DFT results

Compound, Symmetry, System, Method, Remark, Result, measured
SrAgCu2Sb2, P-3m1, "(10-10) surface, 11.4 Å film", DFT (r2SCAN), -, workfunction 4.5 eV, -
Cu9Mg2Y, C2/m, "neutral Cu_Mg defect, 36-atom cell, μi = μi(pure element)", hybrid DFT (HSE06), doubtful: it includes the strain energy of another functional's geometry, energy of formation 0.6 eV, -
Ba4CuF4FeO4, Cmmm, -, SevenNet-l3i5 (machine-learned potential), -, mean atomic volume 17 Å³ per atom, -
(110) CdPd surface, P4/mmm, film thickness 4.2 Å, DFT (r2SCAN), -, avg. NN distance rNN 2.778 Å; film thickness measured between the outermost atomic centers 2.491 Å; minimum nearest-neighbour distance 2.756 Å, -
LaPdAuIn, R3m, "(11-20) surface, 4.7 Å film", hybrid DFT (HSE06), -, calculated energy gap 0.0 eV, -
(100) AgRh2Zr2 surface, P4/mbm, film thickness 3.7 Å, WC, -, workfunction 4.0 eV, -
Nb4W5, I4/mmm, -, DFT (r2SCAN), -, mean atomic volume 17 Å³ per atom, -
gamma titanium aluminide, -, "Co_Al defect, 1-in-16 replacement", vdW-DF-cx, -, electronic DOS in a window of about ±0.4 eV centered on the Fermi energy 0.912 states/eV per atom; degree of spin polarisation around EF 0.55 %; total magnetization of the cell 0.489 μB; largest on-site spin moment 0.368 μB, -
AgMg2Sc3, P4/mmm, -, hybrid DFT (HSE06), -, electronic DOS in a window of about ±0.4 eV centered on the Fermi energy 0.668 states/eV per atom, -
As4Ga7P3, Imm2, "neutral Va_As defect (site 2 of 4), 28-atom cell, μi = μi(pure element)", DFT (r2SCAN), -, energy of formation 3.4 eV, -
O6Ta2V, C2/m, -, HISS, -, calculated max. energy gap near EF 3.587 eV; calculated E_LUMO − E_HOMO 3.587 eV; largest on-site spin moment 2.472 μB, -
polar orthorhombic zirconia, -, "Cd_Zr defect, 12.5% Cd-doped", hybrid DFT (HSE06), -, calculated max. energy gap near EF 3.781 eV; calculated E_LUMO − E_HOMO 0.972 eV; total magnetization of the cell 2 μB; largest on-site spin moment 0.540 μB, undoped ZrO2 (P21/c): band gap 5.5 eV